Within PBEsol0, RuO4 (C2/c) (+1.5% uniaxial strain along [100]) is found to have a calculated band gap of 4.23 eV.

CuCr4AlSe8 (F-43m) (+2% uniaxial strain along [110]) was studied in DFT-LDA, where its net magnetic moment equals 0.85 μB per atom.

WMo2NbSe8 (P3m1) was studied in rVV10, where its calculated band gap equals 0.00 eV.

Within vdW-DF3-opt1, Ti4RuFe3 (I4/mmm) (under biaxial strain of -2.25% in the (001) plane) is found to have a volume of 12.5 Å³ per atom.

Within DFT (PBEsol), Si6CSn4Ge (P1) (P = 4 GPa) is found to have a density of states within about 0.4 eV of the Fermi level of 0.109 states/eV per atom.

Within DFT (r2SCAN), Hf2CoMg (F-43m) is found to have a calculated band gap of 0.00 eV.

Within HSE06+D3(BJ), C10F8 (P21/c) is found to have a calculated smallest direct gap of 4.015 eV.

Within PBEsol+DMFT, NbMoW2Ru4Co8 (I4mm) is found to have a largest lasting moment of a d shell in the paramagnet of 0.209 μB, a largest instantaneous moment of a d shell of 1.766 μB and a mass enhancement of the quasiparticles of 1.381.

Within WC, MoTlBr6 (Fm-3m) is found to have a formation energy of -0.65 eV per atom.

Within SCC-DFTB (tight binding), 3C-metallic silver ((110) in-plane biaxial strain of +1.5%, no out-of-plane cell relaxation) is found to have a calculated band gap of 0.00 eV. Measurements on unstrained Ag (Fm-3m) find a band gap of 0 eV (a metal, no gap).

Within PET-MAD-S 1.6 (machine-learned potential), Mg3Ag4Al (I4/mmm) is found to have an elastic constant C44 of 59.76 GPa, a Poisson's ratio (Hill average) of 0.305, a longitudinal speed of sound in a polycrystal of 4.335 km/s, a transverse speed of sound in a polycrystal of 2.295 km/s and an elastic Debye temperature of 294.7 K.

TiPo (P63/mmc) was studied in DFT (PBEsol), where its formation energy equals -0.05 eV per atom.

Within DFT (PBEsol), VCo2Sn (Fm-3m) is found to have a density of states within about 0.2 eV of the Fermi level of 1.228 states/eV per atom, a mean Fermi velocity of 1.466 10⁵ m/s, a spin polarisation near the Fermi level of 43.68 % and a largest spin moment on one atom of 1.067 μB.

ordered SrTe0.75S0.25 (Pm-3m) (ε_[001] = +2%, uniaxial) was studied in DFT-LDA, where its energy relative to the unstrained cell equals 3.436 meV/atom and its uniaxial stress, positive in tension equals 1.784 GPa.

Within DFT (PBEsol), NaBaAgTiS4 (I-4) is found to have a formation energy of -1.28 eV per atom.

NbV4Rh (F-43m) was studied in AM05, where its density of states within about 0.2 eV of the Fermi level equals 1.288 states/eV per atom.

ordered Nb0.75Ta0.25Mo (P4/mmm) was studied in DFT-LDA (remark: doubtful: it includes the strain energy of another functional's geometry), where its formation energy equals -0.13 eV per atom.

Ag2InSeS2 (Cc) was studied in DFT (PBEsol), where its density of states within about 0.4 eV of the Fermi level equals 0.460 states/eV per atom.

La2AsSe (Fmmm) was studied in DFT (r2SCAN), where its density of states within about 0.4 eV of the Fermi level equals 0.419 states/eV per atom and its energy relative to the Pmmn order equals -2.027 meV/atom.

Within hybrid DFT (HSE06), UNiGa5 (P4/mmm) (remark: not the ground state; doubtful) is found to have a largest spin moment on one atom of 1.932 μB.

Within hybrid DFT (HSE06), Ag2CdSiS2Se2 (C2) (under biaxial strain of +0.8% in the (001) plane) is found to have a volume of 24.2 Å³ per atom.

Within DFT (r2SCAN), beta1-Cu3Al (Fm-3m) (under biaxial strain of -0.75% in the (110) plane) is found to have a density of states within about 0.2 eV of the Fermi level of 0.252 states/eV per atom, a mean Fermi velocity of 12.31 10⁵ m/s, an energy relative to the unstrained cell of 1.501 meV/atom and a mean in-plane stress, positive in tension of -2.389 GPa.

Fe3Ni (R-3m) was studied in vdW-DF-cx, where its density of states within about 0.2 eV of the Fermi level equals 0.933 states/eV per atom, its mean Fermi velocity equals 3.075 10⁵ m/s, its spin polarisation near the Fermi level equals -45.04 % and its largest spin moment on one atom equals 2.526 μB.

CsAuS2 (Cmcm) was studied in MACE-MPA-0 (machine-learned potential), where its volume equals 38.8 Å³ per atom.

LuTi2Ir2 (I4/mmm) was studied in GAM (remark: doubtful: it includes the strain energy of another functional's geometry), where its formation energy equals -0.32 eV per atom.

Pt2Cu2Ga (R-3m) was studied in PET-OMat-S (machine-learned potential), where its formation energy equals -0.09 eV per atom.

PdAuSb2 (P-3m1) (P = 4 GPa) was studied in DFT (PBEsol), where its volume equals 20.9 Å³ per atom.

Sn5S2SeTe2 (R-3m) (at 6 GPa) was studied in SevenNet-0 (machine-learned potential), where its volume equals 25.4 Å³ per atom.

Within AM05, V4Pt (Fmmm) (P = 12 GPa) is found to have a density of states within about 0.2 eV of the Fermi level of 1.083 states/eV per atom.

H2V2O5 (C2/m) (under biaxial strain of -2.4% in the (001) plane) was studied in PBEsol+DMFT, where its largest lasting moment of a d shell in the paramagnet equals 0.629 μB, its largest instantaneous moment of a d shell equals 1.587 μB and its mass enhancement of the quasiparticles equals 1.877.

Within TPSS, TaGe (P63/mmc) is found to have a density of states within about 0.2 eV of the Fermi level of 0.840 states/eV per atom.

Within r²SCAN+D3(BJ), Sn4O4TeS3 (I4mm) is found to have a reflectance at 589 nm of 37.29 %, a refractive index at 589 nm of 2.758, an extinction coefficient at 589 nm of 1.862, a refractive index at 193 nm of 2.414 and an extinction coefficient at 193 nm of 1.629.